When Ga$_{3}$In$_{5}$S$_{3}$Se$_{5}$ [Pm] (+3% isotropic strain within the (001) plane) is calculated with PBE+D3, the ΔE vs. the undeformed cell is 11.90 meV atom⁻¹ and the avg. in-plane stress (+ = tension) is 2.143 GPa.
When CrMo$_{2}$N$_{4}$V [P$\bar{6}$m2] (+1.8% shear, axes [11$\bar{2}$0] and [0001]) is calculated with PET-OMAD-S (machine-learned potential), the ΔE vs. the undeformed cell is 2.246 meV atom⁻¹ and the shearing stress is 4.490 GPa.
We ran PET-MAD-S 1.6 (machine-learned potential) on alpha-CdP$_{2}$ and found that its cell volume per atom is 23.4 Å^3/atom. Experimentally, it has a volume of 23.07 Å³/atom (diffraction).
When BSc$_{3}$Sn [Pm$\bar{3}$m] (under an applied pressure of 6 GPa) is calculated with r²SCAN, the cell volume per atom is 19.0 Å^3/atom. As measured, BSc3Sn (Pm-3m) at ambient pressure has a volume of 19.10 Å³/atom (diffraction).
We ran rev-vdW-DF2 on rhombohedral S$_{2}$W and found that its calculated density is 7.643 g/cc, its ⟨d$_{NN}$⟩ is 2.416 Å, its unit-cell parameter a is 3.172 Å, its c lattice constant is 18.54 Å and its shortest W–X distance (X any atom) is 2.416 Å. As measured, it has a density of 7.73 g/cm³ (3R) and a = 3.162, c = 18.5 Å (3R).
When zinc-blende ZnS [F-43m] is calculated with GGA-PBE, the unit-cell parameter a is 5.452 Å, the calculated density is 3.995 g/cc, the ⟨d$_{NN}$⟩ is 2.361 Å, the min. S–1NN distance is 2.361 Å and the distance from S to its farthest first-shell neighbor is 2.361 Å. In experiments on it, a = 5.4 Å (sphalerite 3C, cubic cell) and the density is 4.09 g/cm³ (β, 300 K).
We ran GGA-PBE on Hf$_{3}$N$_{8}$Si$_{3}$ [R3] (with the lattice vectors of Ge$_{3}$Si$_{3}$N$_{8}$) and found that its theoretical energy gap is 2.10 eV.
We ran MACE-MPA-0 (machine-learned potential) on Sr7CaSn8O24 [Pm-3m] and found that its formation energy from the elements is -2.33 eV atom⁻¹.
When FeNbS$_{4}$ [P$\bar{6}$m2] is calculated with rVV10, the bulk modulus B is 51 GPa.
We ran PBE+D3(BJ) on ordered Sb$_{2}$S$_{1.5}$Te$_{1.5}$ [C2/m] (-1% isotropic strain within the (001) plane) and found that its cell volume per atom is 27.9 Å^3/atom.
We ran GGA-PBEsol on N$_{6}$Nb$_{3}$Ta$_{2}$Ti [Cm] and found that its theoretical energy gap is 0.00 eV.
When ordered Cd$_{0.75}$Zn$_{0.25}$S [P$\bar{4}$3m] (under an applied pressure of 3 GPa) is calculated with DFT-LDA, the cell volume per atom is 21.7 Å^3/atom.